First-principles data

| Formula | Symmetry | System | lab value | Theory | Remark | Result |
|---|---|---|---|---|---|---|
| MgTiGeO5 | Amm2 | -1.2% biaxial strain in the (010) plane | - | PBEsol | doubtful | hole mass (harmonic mean over directions) 1.076 m_e |
| Ga2 S1 Se1 | - | nanosheet | - | r2SCAN | doubtful | electron affinity 3.50 eV |
| Al1 N3 Sc1 Y1 | P3m1, trigonal | +1.5% biaxial strain in the (0001) plane, other dimensions held | - | PBEsol | - | calculated band gap 0.29 eV |
| Bi1 Hg2 K2 Sb1 | P-6m2, hexagonal | - | - | PBEsol | - | volume 35.2 Å³ per atom |
| Bi1 K4 O5 P1 | Amm2, orthorhombic | - | - | PBE | - | formation energy -1.47 eV per atom |
| Cu1 Ta3 | Pm-3m, cubic | - | - | PET-OMat-S (machine-learned potential) | - | bulk modulus 179 GPa |
| Al2CO | F-43m | - | - | r2SCAN | doubtful: it includes the strain energy of another functional's geometry | energy relative to the R3m order 8.596 meV/atom |
| O2 Si1 | Ima2, orthorhombic | +0.75% biaxial strain in the (100) plane | unstrained O2 Si1 (P42/mnm): optical gap 8.75 eV (single crystal, 290 K, optical absorption threshold) | PBEsol | - | calculated smallest direct gap 5.958 eV |
| As3 Ga1 In3 P1 | Amm2, orthorhombic | - | - | SevenNet-l3i5 (machine-learned potential) | - | formation energy -0.26 eV per atom |
| La3Fe7Si2 | P63/mmc | - | - | PBE | - | lattice constant a 5.301 Å; lattice constant c 16.07 Å |
| Cd1 Mg2 Sn1 | F-43m, cubic | - | - | PBEsol | - | density 5.100 g/cm³; mean distance to the nearest neighbour 3.093 Å; lattice constant a 7.142 Å; mean distance from the Mg site to its 8 nearest neighbours 3.093 Å |
| As3 In4 Sb1 | P3m1, trigonal | - | - | PET-OMat-S (machine-learned potential) | - | volume 31.4 Å³ per atom |